[HSE] GeS2 (space group P3121), +1.5% (0001) biaxial strain: mean atomic volume = 24.2 Å^3/atom [expt.: unstrained GeS2 (I-42d): volume 22.88 Å³/atom (diffraction)]
[r²SCAN] V5FeRu2 (space group Cmmm): mean atomic volume = 12.8 Å^3/atom
[PET-MAD-S 1.6 (machine-learned potential)] CdAsP (space group I212121): mean atomic volume = 24.1 Å^3/atom
[GGA-PBEsol] Ca2Au (space group Cmce): mean atomic volume = 32.7 Å^3/atom